Calculated properties

At the PBE level, ordered In0.5Ga0.25Al0.25P [P3m1] shows a unit cell dimension a of 4.044 Å and a c-axis length of 13.35 Å. According to r2SCAN+D3(BJ), a freestanding sheet of SiSSe [P3m1] (layer count 3) (remark: doubtful) has an E_vac − E_CBM of 5.73 eV. According to r²SCAN, a neutral gallium-on-indium antisite (Ga_In) in KIn2Ga2 [I4/mmm] (25-atom supercell) has an average outward relaxation of the first-neighbor shell around the defect of -0.118 Å and a displacement d_max of the most displaced host atom of 0.120 Å. At the PBE level, FeCuCo2Mn2Ni2 [P4mm] shows a unit cell dimension a of 2.860 Å, a c-axis length of 5.717 Å, a mass per unit volume of 8.245 g/cm^3, an average nearest-neighbor distance of 2.458 Å, a mean separation ⟨d⟩ between iron and its 8 closest neighbors of 2.478 Å and a mean separation ⟨d⟩ between copper and its 8 closest neighbors of 2.477 Å. According to MACE-MPA-0 (machine-learned potential), the (100) facet of HfTiN [Cmmm] (10.4 Å thick film) has a γ_surf of 1.91 J m⁻². According to PBEsol, Ag9Ga2Sn [P-3m1] (remark: doubtful) has an enthalpy of mixing ΔH_mix from the Pm-3m end members Ag3Ga and Ag3Sn of 5.897 meV/atom. At the LDA level, In3GaSbP3 [R3m] shows a formation energy of -0.16 eV atom⁻¹. According to HSE06@PBE, cubic gallium nitride has a calculated band gap of 3.03 eV. Experiment gives it a band gap of 3.24 eV (zincblende, 300 K, direct). At the PET-OMat-S (machine-learned potential) level, the (010) facet of Hf2TiCN2 [Imm2] (4.5 Å thick film) shows a γ_surf of 1.35 J m⁻². At the PBEsol level, Ca2Mg2OF6 [Pmmn] (remark: doubtful: the cell and its end members may not have kept one structure) shows an enthalpy of mixing ΔH_mix from the P42/nmc end members Mg4OF6 and Ca4OF6 of 37.02 meV/atom. At the vdW-DF-C09 level, the (11-20) facet of LaAl2Ge2 [P-3m1] (6.5 Å thick film) shows a N(E) within ~0.2 eV of EF of 0.325 states/eV per atom. According to LDA, the (0001) facet of 4H-germanium (hydrogen-terminated film, 6.6 Å thick) has a calculated Eg (direct) of 0.599 eV. According to PBEsol, θ-TaN [P-6m2] has a formation energy of -1.38 eV atom⁻¹. Experiment gives TaN (hexagonal) a formation enthalpy of -251 kJ/mol (298 K). According to LDA, a film with its surfaces parallel to the (001) planes of strontium sulfide (roughly 9 Å in thickness, outermost Sr sites occupied by Pb) has an E_vac − E_CBM of 3.81 eV. According to PBE, LuSc3Au4Sn4 [P-43m] has an atomic volume of 23.4 Å³ per atom. According to PBE+D2, a freestanding sheet of ZrSeTe [P-3m1] (layer count 1) (remark: doubtful: it includes the strain energy of another functional's geometry) has a formation energy of -0.98 eV atom⁻¹. According to PBEsol, the (311) facet of bcc strontium (5.1 Å thick film) has a work function of 2.49 eV. In the lab, Sr (Fm-3m) shows a work function of 2.59 eV (experimental value quoted from Michaelson's 1977 compilation). According to vdW-DF, the (11-20) facet of ordered GaP0.5Sb0.5 [R3m] (4.1 Å thick film) has a calculated Eg (direct) of 1.756 eV. At the r²SCAN level, the (0001) facet of trigonal tellurium (13.9 Å thick film) shows a work function of 4.65 eV. Experimentally, Te (trigonal, P3121) has a work function of 4.69 eV (ceramic, ultraviolet photoelectron spectroscopy). According to r²SCAN, the (100) facet of YSc5N6 [C2/m] (9.6 Å thick film) (remark: doubtful: it includes the strain energy of another functional's geometry) has a γ_surf of 3.06 J m⁻². According to r²SCAN, the (001) facet of B1 hafnium nitride (11.3 Å thick film) has a γ_surf of 1.63 J m⁻². According to PBE, the (001) facet of Ni2Cu3 [Immm] (6.3 Å thick film) (remark: doubtful) has a net magnetic moment μ of 0.14 μB/atom. At the PBE level, germanium incorporated on the phosphorus sublattice (Ge_P) (site 5 of 5) in In6P5As [P3m1] (substitution level 1/15) shows a unit cell dimension a of 4.229 Å, a c-axis length of 20.98 Å, an average of the 4 shortest interatomic distances from the doping site of 2.631 Å and a relative change in volume per atom of 0.710 %. At the RPBE level, Ag2CuSn [P2_1/m] shows a calculated band gap of 0.00 eV.